Computed values

Formula & Space group & Case & Theory & Remark & Result & expt. \\
\hline
trigonal InSiAsO$_6$(10$\bar{1}$2) surface & P312, No. 149 & - & G₀W₀@r²SCAN, with the vacuum from r²SCAN & - & ionization energy (G0W0) 9.67 eV; E$_{vac}$ − E$_{CBM}$ (G_0W_0) 4.27 eV & - \\
monoclinic ZnBe$_2$O$_3$ & Cc, No. 9 & - & DFT (r2SCAN) & - & mean atomic volume 8.2 Å³/atom & - \\
rock-salt ZrO(211) surface & Fm$\bar{3}$m, No. 225 & - & DFT (PBE) & perhaps lowered by a distortion & surface energy per unit area 0.42 J/m2 & - \\
Gd3Sc3Pd2Pt & P-62m & - & DFT (r2SCAN) & - & computed E$_g$ 0.00 eV & - \\
BaOs2B2 & I4/mmm & - & DFT (r2SCAN) & - & mean atomic volume 18.4 Å³/atom & - \\
trigonal Ta$_5$Ni$_6$Sn$_6$ & P31m, No. 157 & - & DFT (r2SCAN) & - & net magnetic moment μ 0.00 Bohr magnetons per atom & - \\
tetragonal SrAl$_2$SiC$_3$ & P4$_2$/mmc, No. 131 & - & DFT (r2SCAN) & - & net magnetic moment μ 0.00 Bohr magnetons per atom & - \\
orthorhombic Ca$_2$CuSi(001) surface & Amm2, No. 38 & - & DFT (r2SCAN) & - & surface energy per unit area 0.57 J/m2 & - \\
monoclinic Cd$_4$SiS$_6$ & Cc, No. 9 & - & r²SCAN+rVV10 & - & E$_{form}$ -0.80 eV/atom & - \\
tetragonal ZrCl$_2$F$_2$ & I4/mmm, No. 139 & - & r²SCAN+rVV10 & - & E$_{form}$ -3.02 eV/atom & - \\
triclinic TaS$_2$I$_2$ & P$\bar{1}$, No. 2 & - & DD-RSH-CAM & - & computed electronic band gap from the dielectric-dependent range-separated hybrid DD-RSH-CAM 2.51 eV & - \\
tetragonal CsAu(IO$_3$)$_4$ & I$\bar{4}$, No. 82 & - & hybrid DFT (HSE06) & - & computed direct gap E$_g$^dir 3.39 eV & CsAu(IO3)4 (C2): band gap 2.6 eV \\
indium ejected from its lattice site in InAs under an applied strain of +0.7% & - & - & PBEsol Born-Oppenheimer dynamics with relativistic knock-on kinematics & - & minimum electron energy for atomic displacement 292 keV & - \\
triclinic NiSe$_2$ & P$\bar{1}$, No. 2 & - & r²SCAN+rVV10 & - & calculated density 6.55 g/cm³; cohesive energy 3.69 eV/atom; DOS at the Fermi level 0.512 per eV per atom & NiSe2 (Pa-3): density 6.7948 g/cm³ (300 K) \\
CdTe: CdTe with 2 Cl added and 3 Te removed, in charge state +2, structure fac72c & - & - & DFT (r2SCAN) & - & E$_{rel}$ (start = 0) -0.31 eV & - \\
tetragonal BaNi$_2$B$_2$(001) surface & I4/mmm, No. 139 & alternative termination, non-spin-polarized & DFT (r2SCAN) & - & surface energy per unit area 1.26 J/m2 & - \\
rhombohedral Mg$_2$ScAlO$_5$ & R3m, No. 160 & - & DFT (r2SCAN) & - & self-trapped hole (STH) binding energy 0.65 eV; hole polaron level above the VBM 1.87 eV & - \\
tetragonal ordered IrIn$_{0.2}$Ga$_{0.8}$ & P4/mmm, No. 123 & - & DFT (r2SCAN) & - & mean atomic volume 14.4 Å³/atom & - \\
rhombohedral NaMgH$_3$ & R$\bar{3}$c, No. 167 & - & DFT (r2SCAN) & - & net magnetic moment μ 0.00 Bohr magnetons per atom & - \\
tetragonal LuCuGa$_3$ & I4mm, No. 107 & - & BEEF-vdW & - & E$_{form}$ -0.35 eV/atom & - \\
Cs2CaCl4 & I4/mmm & - & evGW0 from r²SCAN & - & smallest direct gap from eigenvalue self-consistent GW0 8.71 eV & - \\
orthorhombic CrB & - & - & DFT (r2SCAN) & - & E$_{form}$ -0.42 eV/atom & formation enthalpy -75.4 kJ/mol (orthorhombic) \\
LuAlO3 & Pnma & (100) surface & r²SCAN+rVV10 & - & surface energy per unit area 2.01 J/m2 & - \\
Pd Σ5(310) with Ge & - & - & our DFT code (PBE) & - & grain boundary energy 0.325 J/m2; embrittlement energy -0.115 eV per solute; segregation energy of the most weakly bound solute -0.881 eV; expansion normal to the grain boundary 0.860 angstrom & - \\
hexagonal Zr$_5$Al$_4$(10$\bar{1}$0) surface & P6$_3$/mcm, No. 193 & - & DFT (r2SCAN) & - & surface energy per unit area 1.78 J/m2 & - \\
Ba2ZnWO6 & Fm-3m & - & r²SCAN+U, scaled to measurement & - & r²SCAN+U emission energy E$_{em}$ of Mn²⁺ 1.65 eV & - \\
KNa3Th2P4 & P-3m1 & - & hybrid DFT (HSE06) & - & computed E$_g$ 1.86 eV & - \\
tetragonal Dy$_5$Pd$_2$Bi & I4/mcm, No. 140 & compare: mixture & DFT-LDA & 4f levels left out & DFT-LDA bandgap E$_g$ 0.00 eV & - \\
monoclinic NaBiO$_3$ & C2/m, No. 12 & - & r²SCAN+rVV10 & - & mean atomic volume 14.8 Å³/atom & NaBiO3 (R-3): volume 14.31 Å³/atom (diffraction) \\
Al-doped Si (N_Al = 1 × 10¹⁷ cm⁻³, strain ε = +0.6%) & - & - & VASP (PBEsol) & - & dopant binding energy E$_B$ 37.5 meV; root-mean-square radius 2.79 nm & - \\
cubic Li$_3$N & Pm$\bar{3}$m, No. 221 & - & r²SCAN+rVV10 & - & E$_{form}$ -0.45 eV/atom & Li3N (P6/mmm): formation enthalpy -164.6 kJ/mol (298 K) \\
orthorhombic Sb2Se3 & Pnma & - & r²SCAN+rVV10 & - & calculated density 5.74 g/cm³; decomposition energy ΔE$_d$ (compound minus competing phases) -51 meV atom⁻¹; cohesive energy 3.03 eV/atom & density 5.8 g/cm³ (orthorhombic), cohesive energy 2.82 eV per atom (heats of formation) \\